Simulation summary

DFT-PBE predicts that the (100) surface of TaMo (Cmmm) (8.1 Å film) has a work function Φ of 3.87 eV.
DFT-PBE gives the (100) surface of WMoSi4 (C2/m) (7.8 Å film) a work function Φ of 4.58 eV.
DFT-PBE predicts that the (100) surface of TiSiGe (Fdd2) (6.1 Å film) has a work function Φ of 4.00 eV.
DFT-PBEsol predicts that the (0001) surface of corundum V2O3 (R-3c) (9.5 Å film) has a work function Φ of 3.31 eV. As measured, V2O3 (R-3c) has a work function of 4.9 eV (average for clean surface).
DFT-PBEsol predicts that the neutral V_W defect in a sheet of NbWS2Se2 (36-atom cell) (remark: doubtful) has a work function Φ of 5.77 eV.
DFT-PBEsol predicts that a film with its surfaces parallel to the (10-10) planes of MoC (about 8 Å thick, with As for the outermost C) has a work function Φ of 4.96 eV.
vdW-DF-C09 gives the (001) surface of MnP-type NiSi (Pnma) (11.2 Å film) a work function Φ of 4.38 eV. When NiSi (Pnma) is measured, the work function is 4.84 eV.
DFT-PBEsol gives the (11-20) surface of LuLa (P-6m2) (10.6 Å film) a work function Φ of 2.92 eV.
DFT-PBEsol predicts that a film with its surfaces parallel to the (100) planes of PdNiInSb (about 7 Å thick (on the ordered crystal's own axes), with Sn for the outermost In) has a work function Φ of 4.46 eV.
DFT (LDA) gives the (10-10) surface of PdNi (P-3m1) (6.9 Å film) a work function Φ of 5.31 eV.
DFT (LDA) predicts that the (10-10) surface of hexagonal NiSe (P63/mmc) (9.4 Å film) has a work function Φ of 5.26 eV.
DFT (LDA) gives a two-dimensional crystal of Hf2SSe2Te (Cm) (2 layers) a work function Φ of 5.17 eV.
rev-vdW-DF2 gives a (110) film of IrAl (about 11 Å thick, with Pt for the outermost Al) a work function Φ of 5.89 eV.
DFT-PBEsol predicts that a film with its surfaces parallel to the (110) planes of CoFe (about 10 Å thick) has a work function Φ of 5.01 eV.
DFT-PBE gives a (010) film of TiSi2 (about 10 Å thick, with Al for the outermost Si) a work function Φ of 4.42 eV.
DFT-PBE predicts that the (0001) surface of Pt2Si3 (P63/mmc) (12.1 Å film) has a work function Φ of 4.38 eV.
DFT-PBEsol gives the (100) surface of NbWGe2Si2 (C2/m) (4.1 Å film) a work function Φ of 4.44 eV.
DFT-PBEsol predicts that the (11-20) surface of anti-CdI2-type Ag2F (4.4 Å film) has a work function Φ of 4.48 eV.
DFT-PBE predicts that the (111) surface of L12 LaPd3 (Pm-3m) (7.3 Å film) has a work function Φ of 3.61 eV.
DFT-r2SCAN gives the (11-20) surface of TaNbC2 (P-6m2) (7.5 Å film) a work function Φ of 3.82 eV.
DFT-PBE gives the (11-20) surface of TaNbP2 (P-6m2) (10.0 Å film) a work function Φ of 4.06 eV.
PW91 gives the (010) surface of HfTiSi4 (Amm2) (7.2 Å film) a work function Φ of 4.54 eV.
DFT-PBEsol predicts that the (111) surface of AuSn2 (Fm-3m) (11.6 Å film) has a work function Φ of 4.10 eV.
DFT-r2SCAN gives the Cl_Te defect (next to 3 In and 3 Sb) in a sheet of InSbTe3 (1 in 12) a work function Φ of 4.53 eV.
DFT-PBEsol gives the (001) surface of TiWO4 (P-421m) (11.6 Å film) a work function Φ of 4.02 eV.
DFT-PBE gives the (100) surface of orthorhombic NiGe (5.4 Å film) a work function Φ of 4.45 eV.
WC gives the (110) surface of CsCl-type AuZn (13.5 Å film) a work function Φ of 4.97 eV.
DFT-PBEsol gives the (100) surface of CoNiAl2 (P21) (4.6 Å film) a work function Φ of 4.70 eV.
rev-vdW-DF2 predicts that a two-dimensional crystal of C (R-3m) (3 layers) (remark: doubtful) has a work function Φ of 4.44 eV. Experimentally, C (graphene, P63/mmc) has a work function of 4.6 eV (monolayer).
DFT-PBEsol gives the (100) surface of TiTaCo2Si2 (Pmn21) (3.6 Å film) a work function Φ of 4.54 eV.
DFT (LDA) gives the (11-20) surface of ZrRuN2 (R-3m) (9.9 Å film) a work function Φ of 4.41 eV.
DFT-PBEsol gives the (010) surface of Hf4CN3 (C2/m) (4.8 Å film) a work function Φ of 3.60 eV.